Simulation summary

| crystal | symmetry | system | theory | volume [Å³ per atom] | observed |
|---|---|---|---|---|---|
| orthorhombic ordered Sn0.25Si0.75 | Cmcm | -1.5% equibiaxial strain in (100) | r²SCAN | 22.9 | - |
| SbSeBr | P3m1 | - | DFT-LDA | 27.8 | - |
| TiSn3S3Se5 | P3m1 | +1.6% uniaxial strain along [1-100] | optB88-vdW | 25.1 | - |
| wurtz-kesterite Cu2ZnSiS4 | - | +1.5% equibiaxial strain in (001) | r²SCAN | 18.3 | unstrained Cu2ZnSiS4 (Pmn21): volume 18.26 Å³/atom (296 K, diffraction) |
| orthorhombic intermetallic CuSn4 | Ccce | [010] axis strained uniaxially by -2% | GGA-PBEsol | 23.2 | - |
| trigonal Cd2SnS2Se | P3m1 | - | DFT-LDA | 21.0 | - |
| cubic barium niobium tin oxide Ba2NbSnO6 | Fm-3m | - | BEEF-vdW | 15.5 | - |
| hexagonal lithium silver arsenide Li2AgAs | P6_3/mmc | - | PET-OMat-S (machine-learned potential) | 17.3 | - |
| orthorhombic intermetallic AgCuAlIn3 | I2_12_12_1 | - | vdW-DF2 | 25.5 | - |
| orthorhombic intermetallic Cr2Fe | Cmcm | - | MACE-MPA-0 (machine-learned potential) | 11.6 | - |
| rhombohedral ordered Sc0.5Al0.5N | R-3m | - | GGA-PBEsol | 9.7 | - |
| monoclinic Sc6Bi2SbS3 | C2/m | [010] axis strained uniaxially by -0.8% | r²SCAN+D3(BJ)-ATM+SOC | 21.3 | - |
| BaAg2GeSSe3 | P1 | +2% uniaxial strain along [100] | HSE | 26.8 | - |
| YPdP | P63/mmc | +2% biaxial strain in the (0001) plane | r²SCAN | 19.2 | - |
| TiAgZnGa | Pmmm | - | r²SCAN | 15.7 | - |
| cubic cadmium copper silicide CdCuSi | F-43m | - | SCAN+rVV10 | 17.2 | - |
| tetragonal Fr2KInH2F4 | I4/mmm | - | PET-MAD-S 1.6 (machine-learned potential) | 20.6 | - |
| CsRbLi2I4 | Imm2 | +1% biaxial strain in the (100) plane | r²SCAN | 42.2 | - |
| triclinic MgBeSn2P2As2 | P1 | - | r²SCAN | 23.5 | - |
| TiNb4AlC2 | P-6m2 | - | GGA-PBEsol | 14.6 | - |
| orthorhombic Co6Zn3SiGe2 | Cmmm | - | MACE-MPA-0 (machine-learned potential) | 11.6 | - |
| rhombohedral sodium lithium bismuth iodide NaLi2BiI6 | R3 | +1.5% equibiaxial strain in (0001) | r²SCAN | 36.8 | - |
| rhombohedral ordered Ba0.5Sr0.5Te | R-3m | - | GGA-PBEsol | 38.9 | - |
| ε-Bi2O3 | - | - | DFT-LDA | 17.0 | volume 17.62 Å³/atom (293 K, diffraction) |